Simulation summary

crystal  symmetry  case  theory  result  lab value
rock-salt LaTe  Fm-3m  -  PBEsol  mean atomic volume 32.6 Å^3/atom  volume 33.11 Å³/atom (diffraction)
InAl2N3  Cmc21  -2% biaxial strain in the (001) plane  PBE0@PBE  theoretical Eg 4.29 eV  -
trigonal Mg₄V₂O₉  P3̄c1, #165  -  PET-MAD-S 1.6 (machine-learned potential)  bulk modulus B0 161 GPa  -
GeS₂  -  2D form, biaxial strain ε∥ = -0.8%  SevenNet-l3i5 (machine-learned potential)  elastic strain energy 0.947 meV per atom; mean in-plane stress (σxx + σyy)/2 (negative in compression) -0.472 N/m  -
monoclinic Si₂GeO₆  C2, #5  -  HSE06@PBE  theoretical lowest direct bandgap 6.667 eV  -
tetragonal Cs₂PbSnBr₆  P4/mmm, #123  uniaxially strained by +3.6% along [100]  PBE0  theoretical lowest direct bandgap 2.407 eV  -
InS  -  2D form  PBEsol  wavenumber of the lowest-lying optical phonon at the Brillouin zone centre (negative if imaginary) 39.00 cm⁻¹  -
orthorhombic CuSn₄  Ccce, #68  -  SCAN  mean atomic volume 23.8 Å^3/atom  -
tetragonal Ru₇Pt  P4/mmm, #123  -  LDA  theoretical Eg 0.00 eV  -
cubic RuGa  Pm3̄m, #221  using the RuSi cell parameters  PBEsol  bulk modulus B0 332 GPa  -
orthorhombic TaW₂  Fmmm, #69  +2% axial strain along [100] at fixed cross-section  PBEsol  average DOS within approximately ±0.2 eV of the Fermi level 0.457 states/eV per atom; average Fermi velocity 7.559 10⁵ m/s; elastic strain energy 9.156 meV per atom; uniaxial tensile stress (negative in compression) 8.800 GPa  -
rhombohedral TlInNP  R3m, #160  -  PET-MAD-S 1.6 (machine-learned potential)  formation enthalpy 0.28 eV per atom  -